Calculated properties

When Mg<sub>2</sub>Si<sub>2</sub>PSb<sub>3</sub> (space group C2) is calculated with r²SCAN, the computed E<sub>gap</sub> is 1.13 eV.
We ran vdW-DF2 on Ca<sub>2</sub>PdSe (space group R-3m) and found that its computed E<sub>gap</sub> is 0.72 eV.
When Li<sub>3</sub>TaO<sub>4</sub> (space group C2/m) is calculated with HSE06, the computed E<sub>gap</sub> is 4.07 eV. Measurements on Li3TaO4 (alloy, Fm-3m) find a band gap of 4.65 eV.
We ran HSE06 on Mg2Pb3S3Se2 (space group R-3m) and found that its computed E<sub>gap</sub> is 1.04 eV.